Calculated properties

CsRbTe [P4/nmm] was studied in TASK, where its calculated band gap equals 4.34 eV.

Within r2SCAN, orthorhombic ScAgTiS4 [Imma] is found to have a lowest ω_opt(Γ) (< 0 if imaginary) of 38.98 cm-1.

Within r2SCAN, LuIn2Te2S2 [Cm] is found to have an average DOS within approximately ±0.2 eV of the Fermi level of 0.303 states/eV per atom.

When HfO2 (P21/c) at ambient pressure is measured, the shear modulus is 109.2 GPa (powder, sonic resonance at room temperature) and the Young's modulus is 283.6 GPa (powder, sonic resonance at room temperature). tetragonal HfO2 [P42/nmc] (at p = 7.5 GPa) was studied in PET-OMAD-S (machine-learned potential), where its shear modulus (VRH average) equals 103.7 GPa, its Young's modulus (Voigt–Reuss–Hill average) equals 271.8 GPa, its elastic stiffness coefficient c11 equals 447.9 GPa, its elastic stiffness coefficient c12 equals 262.6 GPa, its elastic stiffness coefficient c13 equals 99.48 GPa and its elastic stiffness coefficient c33 equals 382.4 GPa.